1. tetragonal Al4RuY5 in P4/mmm, No. 123: DFT (PBEsol) bulk modulus 77 GPa
2. monoclinic HfLa2O5 in C2/c, No. 15: DFT (r2SCAN) (remark: doubtful: two programs disagree under PBEsol) lattice constant a 11.72 Å
3. monoclinic PbSnSi2CGe3 in Cm, No. 8: DFT (PBEsol) volume 21.9 Å³/atom
4. tetragonal ZnTl2SiTe4 in I-42m, No. 121: DFT (PBEsol) elastic constant C44 17.02 GPa, Poisson's ratio (Hill average) 0.276, longitudinal speed of sound in a polycrystal 2.601 km/s, transverse speed of sound in a polycrystal 1.447 km/s, elastic Debye temperature 156.0 K
5. tetragonal MgBeGe2As4 in I-42m, No. 121: hybrid DFT (HSE06) formation energy -0.25 eV/atom
6. trigonal Al3Co2 in P-3m1, No. 164: DFT (PBEsol) formation energy -0.45 eV/atom
7. Zr4Se7S in Cm: hybrid DFT (HSE06) computed band gap 1.08 eV
8. Mn3Co4Ge2 in P-3m1: PET-OMat-S (machine-learned potential) bulk modulus 162 GPa
9. stannite ZnAg2SiS4: PET-OMat-S (machine-learned potential) volume 21.3 Å³/atom
10. Mn2BiSe in C2/m: SevenNet-l3i5 (machine-learned potential) highest zone-centre vibration of the computed cell 172.4 cm⁻¹
11. trigonal La3SeS2 in P-3m1, No. 164, on the lattice of Y3SeS2: DFT (r2SCAN) mean distance to the nearest neighbour 2.785 Å, mean distance from the La site to its 6 nearest neighbours 2.803 Å
12. B2 FeV: BLYP (remark: doubtful) formation energy -0.11 eV/atom
13. MnFe2Si in Fm-3m: DFT (r2SCAN) volume 10.7 Å³/atom [measured: volume 10.92 Å³/atom (diffraction)]
14. rhombohedral Y2SbSe in R-3m, No. 166: mBEEF density of states within about 0.2 eV of the Fermi level 0.358 states/eV per atom, mean Fermi velocity 6.947 10⁵ m/s
15. cubic ordered Ta0.5Nb0.5V2 in F-43m, No. 216: PET-OMat-S (machine-learned potential) shear modulus (Hill average) 36.45 GPa, Young's modulus (Hill average) 102.3 GPa, elastic constant C11 229.7 GPa, elastic constant C12 148.8 GPa, elastic constant C44 34.01 GPa, Poisson's ratio (Hill average) 0.403
16. trigonal TiHf2Te6 in P-3m1, No. 164, -1% biaxial strain in the (0001) plane: optB88-vdW density of states within about 0.2 eV of the Fermi level 0.381 states/eV per atom